Calculated properties

compound; symmetry; case; measured; theory; remark; work function φ [eV]
Cu1 O2 Sn1; I4mm; (100) surface, film 7.7 angstroms in thickness; -; GGA-PBE; -; 4.76
Al2 Cu1; -; slab model of the (100) surface, roughly 13 angstroms thick; -; GGA-PBEsol; -; 4.30
MnPSe3; R-3; sheet, 1 layer; -; DFT-LDA; not the ground state; 4.84
Al6 Ni1 Ru1; P6̄m2; (112̄0) surface, film 6.3 angstroms in thickness; -; GGA-PBE; -; 4.67
Ag3 Sn1; Pmmn; (100) surface, film 4.8 angstroms in thickness; -; PW91; -; 4.27
carbon; R3̄m; 2D form, 1-layer; C (graphene, P63/mmc): work function 4.39 eV (monolayer, threshold X-PEEM); r²SCAN; -; 4.30
Mo4S3Te5; Pm; sheet, 1 layer; -; DFT-LDA; doubtful; 4.57
As1 Ba1 Y1; I4/mmm; (100) surface, film 8.9 angstroms in thickness; -; GGA-PBE; -; 2.13
Ti2CN; R-3m; (11-20) surface, 9.1 Å film; -; GGA-PBE; -; 3.63
ScAg2; I4/mmm; (110) surface, 12.6 Å film; -; GGA-PBE; -; 4.04
NiBi2; C2/m; (001) surface, 21.8 Å film; -; GGA-PBEsol; -; 4.09
Se1 Te1 Zr1; -; substitutional Y on the Zr site in a sheet, 14.3% Y-doped; -; PBE+SOC; -; 5.15
fcc technetium; -; (001) surface, film 11.6 angstroms in thickness; Tc (P63/mmc): work function 4.88 eV (polycrystal); GGA-PBE; -; 4.52
Ru2 Ti1; I4₁/amd; (001) surface, film 17.6 angstroms in thickness; -; GGA-PBE; -; 4.53
rock-salt yttrium monobismuthide; Fm3̄m; (001) surface, film 9.5 angstroms in thickness; -; GGA-PBE; -; 3.79
B1 hafnium(IV) carbide; -; (110) surface, film 9.7 angstroms in thickness; HfC (Fm-3m): work function 3.4 eV; GGA-PBE; -; 3.45